[r²SCAN0] CuCs2Cl4 in Pnma, orthorhombic: net spin moment = 0.14 μB per atom; vs experimental value: CuCs2Cl4 (tetragonal layered, I4/mmm): saturation moment per atom = 0.1557 μB (in the basal plane, 2 K, SQUID magnetization)
[DFT-r2SCAN] Co3CeB2 in P6/mmm, hexagonal: net spin moment = 0.00 μB per atom
[rVV10] half-Heusler TiCoSb in F-43m: net spin moment = 0.00 μB per atom
[r²SCAN0] Ta2Mn3O8 in I41/a, tetragonal (remark: in its own antiferromagnetic order): net spin moment = 0.00 μB per atom